Simulation summary

crystal, symmetry, system, functional, theoretical smallest direct gap [eV], lab value
antiperovskite Sr3NSb, "Pm-3m, no. 221", +2.4% equibiaxial strain in (111), mBJ, 0.792, "unstrained Sr3NSb (Pm-3m): band gap 1.15 eV (powder, diffuse reflectance)"
B2NP, "P3m1, no. 156", -, HSE06@PBE, 1.827, -